DFT results

Task: estimate the DFT-PBE result for tetragonal iron disilicide.
Answer: E<sub>f</sub> -0.39 eV/atom
Experimentally, it has a formation enthalpy of -77.8 kJ/mol (tetragonal).

Q: What does PBE+rVV10L give for Pb<sub>2</sub>TiTaO<sub>6</sub> in P4/mmm (remark: doubtful: it includes the strain energy of another functional's geometry)?
A: The E<sub>f</sub> is -2.27 eV/atom.

Q: What does DFT (r2SCAN) give for CoSb<sub>2</sub> (cobalt diantimonide) in Pnnm (remark: doubtful: it includes the strain energy of another functional's geometry)?
A: The E<sub>f</sub> is -0.10 eV/atom.
In the lab, CoSb2 (P21/c) shows a formation enthalpy of -54 kJ/mol (298 K).

Q: What does DFT-PBE give for CdSn<sub>3</sub>O<sub>4</sub> in Cm?
A: The E<sub>f</sub> is -1.09 eV/atom.

Q: What does DFT-PBEsol give for ZrNb<sub>2</sub>Mo<sub>3</sub>Co<sub>7</sub> in R3m?
A: The E<sub>f</sub> is -0.16 eV/atom.

Task: estimate the DFT-PBEsol result for KNbO<sub>3</sub> (potassium metaniobate) in Amm2 (started as Amm2).
Answer: E<sub>f</sub> -2.72 eV/atom
In experiments on it, the formation enthalpy is -1336 kJ/mol (orthorhombic perovskite, powder, 298 K, oxide melt solution calorimetry with thermochemical cycle).

Task: estimate the optB88-vdW result for Nb<sub>2</sub>Co<sub>3</sub>Ag in R-3m (remark: doubtful: it includes the strain energy of another functional's geometry).
Answer: E<sub>f</sub> 0.18 eV/atom

Q: What does DFT (r2SCAN) give for PbHgSeTe in R3m (remark: doubtful: it includes the strain energy of another functional's geometry)?
A: The E<sub>f</sub> is -0.29 eV/atom.

Task: estimate the DFT (LDA) result for Na<sub>5</sub>Cd<sub>2</sub>As<sub>3</sub> in I4/mmm.
Answer: E<sub>f</sub> -0.37 eV/atom

Q: What does r2SCAN+D3(BJ) give for In<sub>2</sub>Ga<sub>2</sub>Se<sub>3</sub>Te in R3m (remark: doubtful: it includes the strain energy of another functional's geometry)?
A: The E<sub>f</sub> is -0.55 eV/atom.

Q: What does rev-vdW-DF2 give for HfPtSe2Te2 in P2/m?
A: The E<sub>f</sub> is -0.59 eV/atom.

Q: What does DFT-PBEsol give for Fe<sub>3</sub>CoNi<sub>2</sub> in P3m1?
A: The E<sub>f</sub> is 0.06 eV/atom.